First-principles data

1. CuMo2Rh (Pmmm), on the lattice of Mo2RhPt: DFT-HSE06 calculated band gap E_g 0.00 eV
2. epsilon-tantalum nitride (P-62m), at 4 GPa: DFT-HSE06 calculated band gap E_g 0.00 eV [expt.: TaN (ε, hexagonal, P-62m) at ambient pressure: band gap 0 eV (a metal, no gap)]
3. CN2VW2 (C2), at 15 GPa: rMGGAC calculated band gap E_g 0.00 eV
4. I6Sn2V (C2/m): LC-ωPBE calculated band gap E_g 6.06 eV
5. MoO8V2 (Cmm2): DD-r²SCANH calculated band gap E_g 2.63 eV
6. pyrochlore Lu2Ti2O7 (Fd-3m), at 3 GPa: optB88-vdW calculated band gap E_g 2.62 eV
7. GaPt4Si (P4/mmm): DFT-HSE06 calculated band gap E_g 0.00 eV
8. Ge3NiSe2Te2 (Cm), on the lattice of SnGe3Se2Te2: DFT-r2SCAN calculated band gap E_g 0.00 eV
9. ScW4Zr (F-43m): DFT-HSE06 calculated band gap E_g 0.00 eV
10. Cu3Ga2Ir4 (P-3m1): DFT-r2SCAN calculated band gap E_g 0.00 eV
11. NiRu5 (P-6m2), on the lattice of Ru5Pt: OFR2 calculated band gap E_g 0.00 eV
12. AgCsPo (P4/nmm): DFT-HSE06 calculated band gap E_g 1.04 eV
13. AgMgZn2 (I-4m2): DFT-PBEsol calculated band gap E_g 0.00 eV
14. 3R-molybdenum diselenide, -2.4% uniaxial strain along [0001]: GFN1-xTB (tight binding) (remark: doubtful: it relaxed to a cell whose proportions differ from the given one's by over 8%) calculated band gap E_g 0.90 eV [expt.: MoSe2 (R3m): optical gap 1.54 eV (nanostructure, 1 layer, photoluminescence)]
15. Cu4Si (I4/m), +2.25% uniaxial strain along [001]: WC calculated band gap E_g 0.00 eV
16. AuPdScZn (F-43m): HSE03+SOC calculated band gap E_g 0.00 eV
17. CrF6Rb (R-3), -3.6% biaxial strain in the (0001) plane: GW (G0W0 from r²SCAN) calculated band gap E_g 3.08 eV
18. Sb4Se3 (R-3m), -1% uniaxial strain along [1-100]: HSE06+D3(BJ) calculated band gap E_g 0.00 eV
19. AsBaO6SrY (F-43m): DFT-PBEsol calculated band gap E_g 3.73 eV
20. MgS2Zn (P3m1), at 8 GPa: mBEEF calculated band gap E_g 3.74 eV
21. CoFe2 (I4/mmm), at 16 GPa: DFT-PBEsol calculated band gap E_g 0.00 eV
22. MoN3Ta2 (R32): DFT-HSE06 calculated band gap E_g 0.00 eV
23. TiAuSi2 (P4/mmm): HISS+SOC calculated band gap E_g 0.00 eV
24. rutile SnO2 (P42/mnm), -3% uniaxial strain along [001], other dimensions held: DFT-HSE06 calculated band gap E_g 3.35 eV [expt.: unstrained SnO2 (P42/mnm): band gap 3.6 eV (300 K, optical)]
25. Cd6SeTe5 (Pmm2): r²SCAN0 calculated band gap E_g 2.29 eV
26. In5Sr (P6/mmm), +3.38% shear strain between [11-20] and [0001]: DFT-HSE06 calculated band gap E_g 0.00 eV
27. MoS3 (molybdenum trisulfide) (Imma), -2% biaxial strain in the (001) plane: PBEsol+DMFT calculated band gap E_g 0.00 eV
28. AgAlZr2 (P4/mmm), +1.5% uniaxial strain along [110], other dimensions held: DFT-HSE06 calculated band gap E_g 0.00 eV
29. Cl6SrTi (R-3m): DFT-HSE06 calculated band gap E_g 3.37 eV
30. YNbO4 (yttrium niobate) (P2/c): EV93 calculated band gap E_g 3.56 eV [expt.: YNbO4 (C2/c): optical gap 4.4 eV (at an unstated temperature, from Tauc plots of transmittance, on a single crystal)]
31. AlPd2 (I4/mmm): DFT-HSE06 calculated band gap E_g 0.00 eV
32. In5P4Sb (Imm2), -1.2% biaxial strain in the (100) plane: HISS+SOC calculated band gap E_g 1.19 eV